DFT results

crystal; symmetry; system; measured; theory; remark; result
W5Ti4Ta; P4/mmm; -; -; HSE06 hybrid DFT; -; calculated band gap 0.0 eV
GeO2; P6322; -; GeO2 (rutile, P42/mnm): band gap 4.68 eV (10 K, optical absorption); DFT-LDA; -; calculated smallest direct gap 3.296 eV
rhombohedral perovskite NiLaO3; -; uniaxially strained by -1.2% along [1-100]; -; PBEsol+DMFT; -; "largest lasting moment of a d shell in the paramagnet 0.541 μB; largest instantaneous moment of a d shell 1.343 μB"
Zn2Pu; P6/mmm; -; -; r2SCAN meta-GGA; -; magnetic moment 1.8 μB per atom
Ruddlesden-Popper Ba2ZrO4; I4/mmm; +3% uniaxial strain along [001], other dimensions held; -; DFT (PBEsol); -; "onset of strong absorption (10 per μm) 4.102 eV; reflectance at 589 nm 14.95 %; refractive index at 589 nm 2.261; extinction coefficient at 589 nm 0.000; refractive index at 193 nm 2.136; extinction coefficient at 193 nm 1.053"
Ge; C2/m; -; Ge (Fd-3m): highest zone-centre phonon 300 cm⁻¹ (at room temperature, by Raman spectroscopy, on intrinsic Ge); DFT (PBEsol); without LO-TO splitting; highest zone-center phonon 301 cm⁻¹
NiPt2Mg; P4/mmm; NM calculation; -; mBEEF; -; density of states within about 0.4 eV of the Fermi level 0.877 states/eV per atom
HgZn3Te4; I-42m; -; -; r2SCAN0; -; calculated band gap 2.5 eV
PrKS2; R-3m; -; -; r2SCAN meta-GGA; doubtful: the cells may be in different spin or electronic states, so their differences needn't come from the stated change; "density of states within about 0.2 eV of the Fermi level 2.107 states/eV per atom; mean Fermi velocity 0.436 10⁵ m/s"
HgS; R3m; -; HgS (F-43m): volume 25.05 Å³/atom (diffraction); r2SCAN+rVV10; -; volume 26 Å³ per atom
BiInNa2Br6; R3; -; -; r2SCAN meta-GGA; -; volume 34 Å³ per atom
alpha-UH2O4; -; (100) in-plane biaxial strain of +2%; unstrained UH2O4 (Pbca): volume 12.59 Å³/atom (diffraction); DFT (PBEsol); -; volume 11 Å³ per atom
Al2B2P3As; P3m1; -; -; OFR2; -; volume 16 Å³ per atom
Cd5SSeTe3; R3m; +1.5% biaxial strain in the (0001) plane; -; HSE06 hybrid DFT; -; strain normal to the (0001) plane -1.153 %
cubic CdKF3; Pm-3m; -; -; HSE06 hybrid DFT; -; calculated band gap 4.5 eV
GaCoGe; P4/nmm; -; -; PBEsol+DMFT; -; "largest lasting moment of a d shell in the paramagnet 0.282 μB; largest instantaneous moment of a d shell 1.375 μB; mass enhancement of the quasiparticles 1.465"
AgAl2S4; P-42m; +1% biaxial strain in the (001) plane; -; N12; -; calculated band gap 0.0 eV
Hf3SnO8; R-3m; -; -; AM05; doubtful: it includes the strain energy of another functional's geometry; formation energy -3.0 eV per atom
Hf3TiC2S2; P-3m1; P-3m1 order with 5% unlike pairs; -; AM05; -; density of states within about 0.4 eV of the Fermi level 0.229 states/eV per atom
TiMo2WSe8; P3m1; -; -; vdW-DF2; -; density of states within about 0.4 eV of the Fermi level 0.224 states/eV per atom
Ir2Cu2Ag2Ni; P1; ordering with P1 symmetry, 46% of pairs unlike; -; r2SCAN+rVV10; -; density of states within about 0.4 eV of the Fermi level 0.808 states/eV per atom
Ga2Se2Te; I41md; -1.5% biaxial strain in the (001) plane; unstrained Ga2Se2Te (I41md): a = 7.261, c = 10.72 Å (diffraction); HSE06 hybrid DFT; -; "lattice constant a 7.239 Å; lattice constant c 10.97 Å; density 4.910 g/cm³; mean distance to the nearest neighbour 2.452 Å; shortest distance from Te to its first shell of neighbours 2.555 Å; longest distance from Te to its first shell of neighbours 2.555 Å"
Bi2Ti6P; P-62m; -; -; r2SCAN meta-GGA; -; density of states within about 0.2 eV of the Fermi level 0.871 states/eV per atom
TlSiP; R3m; -; -; PET-OMat-S (machine-learned potential); -; volume 25 Å³ per atom
C15 NbCo2; Fd-3m; -3.6% uniaxial strain along [111]; unstrained NbCo2 (Fd-3m): volume 12.95 Å³/atom (diffraction); r2SCAN meta-GGA; -; volume 12 Å³ per atom
SrSb4O6Br2; I4/mmm; (001) in-plane biaxial strain of -1.5%; -; vdW-DF3-opt1; -; "energy relative to the unstrained cell 4.809 meV/atom; mean in-plane stress, positive in tension -2.838 GPa"
Ga4Ca5Ge; P4/mmm; -; -; HSE06 hybrid DFT; -; calculated band gap 0.0 eV
Nb3ScC2P2; P3m1; under uniaxial strain of +1% in the [1-100] direction, other dimensions fixed; -; r2SCAN+D3(BJ); -; calculated band gap 0.0 eV
PtS2Cl6; P-1; at 1 GPa; PtS2Cl6 (P-1): a = 4.339, b = 6.821, c = 8.174 Å (on the paper's own axes); r2SCAN+D3(BJ); -; "lattice constant a 4.890 Å; lattice constant b 5.833 Å; lattice constant c 7.835 Å; density 3.711 g/cm³; mean distance to the nearest neighbour 2.111 Å; shortest distance from Pt to its first shell of neighbours 2.262 Å"
Hf2CBi; P63/mmc; -; -; HSE06 hybrid DFT; -; calculated band gap 0.0 eV
PbAg2CaSSe3; P1; P = 0.5 GPa; -; r2SCAN meta-GGA; -; density of states within about 0.2 eV of the Fermi level 0.460 states/eV per atom
PuRb2O2Cl4; C2/m; (001) in-plane biaxial strain of +2.4%; -; PBEsol+U; -; magnetic moment 0.2 μB per atom